First-principles data

1. AgYF4(11-20) surface (space group #166), t_film = 4.0 Å: GGA-PBE IP 6.68 eV
2. ordered Al0.5Ga0.5Sb (space group #115): r²SCAN Debye temperature from elastic constants 283.2 K
3. ScKO2(11-20) surface (space group #166), t_film = 7.9 Å: DFT-LDA IP 4.07 eV
4. TaNbN (space group P31m), neutral H interstitial, 27-atom cell: LAK density of states N(E) averaged over approximately EF ± 0.4 eV 0.375 states/eV per atom
5. hexagonal GaS, Se_{S} center, on 1 of 16 sublattice sites: r²SCAN+D3(BJ) ΔE_sub 0.35 eV
6. Al4PAs2Sb(11-20) surface (space group #156), t_film = 8.2 Å: PBE0@PBE calculated minimum direct band gap 2.629 eV
7. SnCs2F6(11-20) surface (space group #164), t_film = 12.6 Å: HSE06@PBE electron affinity (EA) 2.25 eV
8. MoWSe3Te (space group #156), neutral V_{Te} center, cell size N_atoms = 24: HSE06@PBE calculated widest band gap in the vicinity of the Fermi level 1.111 eV, calculated highest occupied to lowest unoccupied eigenvalue gap 1.111 eV
9. hexagonal In2ZnS4 (space group #186), Fe_{Zn} center, on 1 of 6 sublattice sites: PET-OMat-S (machine-learned potential) (remark: doubtful: it includes the strain energy of another functional's geometry) ΔE_sub 0.93 eV
10. rock-salt NbC (space group Fm-3m), N substituting for C, 6.25% N: GGA-PBEsol density of states N(E) averaged over approximately EF ± 0.4 eV 0.354 states/eV per atom
11. VAlSe2S2 (space group #6), free-standing 2D crystal, 1 layer thick: DFT-LDA (remark: doubtful) density of states N(E) averaged over approximately EF ± 0.2 eV 0.411 states/eV per atom, degree of spin polarisation around EF 32.74 %
12. ReNbSi4 (space group #2): GGA-PBEsol density of states N(E) averaged over approximately EF ± 0.4 eV 0.209 states/eV per atom
13. AuIn2Sb3 (space group #8), Cd_{In} center, on 1 of 10 sublattice sites: GGA-PBE density of states N(E) averaged over approximately EF ± 0.4 eV 0.490 states/eV per atom
14. ZnPbO2(010) surface (space group #11), t_film = 12.9 Å: GGA-PBEsol (remark: doubtful: the cells may differ in a second way, such as a distortion that only some of them made, so their differences needn't come from the stated change) surface energy γ 0.33 J/m2
15. δ-Ni2Si: GGA-PBEsol formation energy -0.63 eV per atom; vs lab value: formation enthalpy -33.6 kcal/mol (298 K)
16. Ba2RbPCl2 (space group #187): GGA-PBE (remark: doubtful: it includes the strain energy of another functional's geometry) formation energy -1.71 eV per atom
17. Cd6S3SeTe2 (space group #156): revPBE calculated highest occupied to lowest unoccupied eigenvalue gap 0.124 eV
18. BaSrBi (space group Imm2): RPBE calculated band gap Eg 0.00 eV
19. PbSnO3 (space group R3c): PBE+D3 formation energy -1.48 eV per atom
20. BaPbHfSnO6 (space group I-4): optB86b-vdW (remark: doubtful: it includes the strain energy of another functional's geometry) alloy formation enthalpy from the I-42m parent compounds BaPbHf2O6 and BaPbSn2O6 -18.05 meV per atom
21. MnP-type PtSi: GGA-PBEsol volume 14.9 Å³/atom; vs lab value: volume 14.79 Å³/atom (diffraction)
22. ThCr2Si2-type Ru2BaAs2: r²SCAN density of states N(E) averaged over approximately EF ± 0.4 eV 0.353 states/eV per atom
23. SnZnO3(100) surface (space group #12), t_film = 12.6 Å: PBE+D3 IP 6.12 eV
24. 2H-SiC (space group P63mc), P substituting for Si, 1 in 18: GGA-PBE calculated widest band gap in the vicinity of the Fermi level 2.292 eV, calculated highest occupied to lowest unoccupied eigenvalue gap 0.000 eV; vs lab value: undoped SiC (2H, P63mc): band gap 3.2 eV